Simulation summary

With PBE, we obtain for SnZnCdO4 (Pmma) a lattice parameter a of 6.269 Å, a lattice constant b of 3.306 Å and a c-axis lattice parameter of 9.071 Å.
Calculations on the (11-20) surface plane of NaNCO (R3m) (5.2 Å thin film) with PBE (remark: doubtful: it includes the strain energy of another functional's geometry) yield a surface energy of 0.3 J/m².
Calculations on a 2D form of B2CTe (R3m) (thickness 1 layer) with optB86b-vdW (remark: doubtful) yield a work function Φ of 4.2 eV.
Calculations on the (110) surface of MnFeNi (I4mm) (6.9 Å film) with PBEsol yield a calculated energy gap of 0.0 eV.
Calculations on a neutral Si vacancy in ZrSiC2 (R3m) (64 atoms/cell) with HSE06@PBE yield a calculated width of the largest electronic gap close to EF of 0.905 eV.
Calculations on the (110) surface plane of Cd3SeS2 (Cmc21) (12.6 Å thin film) with PET-OMat-S (machine-learned potential) yield a surface energy of 0.3 J/m².
Calculations on Mn2CsP2 (I4/mmm) with revPBE (remark: doubtful: it includes the strain energy of another functional's geometry) yield a formation energy per atom of -0.5 eV per atom.
Calculations on 2H-tungsten diselenide with PBE yield a calculated width of the largest electronic gap close to EF of 0.868 eV and a calculated E_LUMO − E_HOMO of 0.868 eV. Measurements on it find a band gap of 1.2 eV (2H, bulk, indirect).
With LDA, we obtain for the (100) surface plane of HgAg2SiTe4 (I-42m) (6.2 Å thin film) a surface energy of 0.5 J/m².
With PBEsol, we obtain for the (100) surface plane of NiPtSi2 (Pmn21) (3.5 Å thin film) a mean nearest-neighbor separation of 2.238 Å, a z_max − z_min of the slab's atomic positions of 1.788 Å and a shortest interatomic distance of 2.193 Å.
Calculations on the (100) surface plane of rutile titanium dioxide (P42/mnm) (7.0 Å thin film) with PBE yield an ionization potential (IP) of 7.8 eV. Experimentally, TiO2 (P42/mnm) has an ionisation energy of 7.57 eV (single crystal, (001) face, UPS work function plus XPS valence-band edge).
With PBEsol, we obtain for the (001) surface of HfGa2 (I41/amd) (12.6 Å film) a work function Φ of 4.0 eV.
Calculations on a neutral O vacancy (6-fold site) in lanthanum oxide (P-3m1) (biaxially strained by -1% in the (0001) plane, cell of 30 atoms) with PBEsol yield an average displacement of first-nearest-neighbor atoms away from the defect site of 0.068 Å and a largest atomic shift in the host crystal of 0.068 Å.
With rev-vdW-DF2, we obtain for an I substitutional on Se (next to 3 Ta) in WTaSe4 (P-6m2) (sublattice concentration 1/16) an energy of substitution of 0.0 eV.
Calculations on AlInO3 (R3c) with rSCAN (remark: doubtful: it includes the strain energy of another functional's geometry) yield a formation energy per atom of -2.5 eV per atom.
With PBE+D3(BJ), we obtain for Sn2S3Se (Pm) a mean layer spacing of 5.868 Å.
Calculations on the (010) surface plane of YCN (C2/m) (3.7 Å thin film) with PBEsol yield a surface energy of 0.9 J/m².
With PET-OMAD-S (machine-learned potential), we obtain for the (11-20) surface plane of hexagonal tungsten mononitride (P-6m2) (5.7 Å thin film) a surface energy of 1.8 J/m².
Calculations on the (110) surface plane of fluorite-type Ga2Au (8.8 Å thin film) with PBE yield a work function Φ of 4.4 eV.
Calculations on WMoTe4 (P21/m) with PBE+D3(BJ) yield a lattice parameter a of 6.297 Å, a lattice constant b of 3.484 Å, a c-axis lattice parameter of 13.41 Å and a conventional unit cell angle β of 93.51 deg.
Calculations on the (11-20) surface plane of L11 CuPt (R-3m) (9.6 Å thin film) with r²SCAN (remark: doubtful: it includes the strain energy of another functional's geometry) yield a surface energy of 2.1 J/m².
With PBE, we obtain for the (010) surface plane of PdPtGeSi (Pmc21) (6.2 Å thin film) a work function Φ of 4.7 eV.
Calculations on NbZrHfN3 (I4mm) with MACE-MPA-0 (machine-learned potential) yield an average volume per atom of 12 Å^3/atom.
With PBE, we obtain for the (11-20) surface plane of AlSc3N4 (R-3m) (4.7 Å thin film) (remark: doubtful: it includes the strain energy of another functional's geometry) a surface energy of 2.9 J/m².